Compound, Space group, Method, Remark, Volume [Å³/atom], experimental value
rhombohedral Sb, R-3m, MS2, -, 29.9, "volume 29.96 Å³/atom (4 K, diffraction)"
CdCl2-type CoCl2, -, HSE06+D3, D3 may have made this false, 20.5, volume 21.09 Å³/atom (diffraction)
NaBrO3, "P213, #198", r²SCAN+D3, -, 14.5, volume 15.09 Å³/atom (diffraction)
rutile NiF2, P42/mnm, r²SCAN0, -, 10.9, volume 11.11 Å³/atom (diffraction)
orthorhombic BaZn2As2, -, BEEF-vdW, -, 24.3, volume 23.19 Å³/atom (diffraction)
α-NaVO3, "C2/c, #15", HSEsol, -, 13.8, NaVO3 (Cc): volume 13.74 Å³/atom (diffraction)
monoclinic PbCrO4, -, r²SCAN, -, 14.7, volume 14.67 Å³/atom (diffraction)
ZnSb2O6, P42/mnm, MS2, -, 11.4, volume 11.19 Å³/atom (diffraction)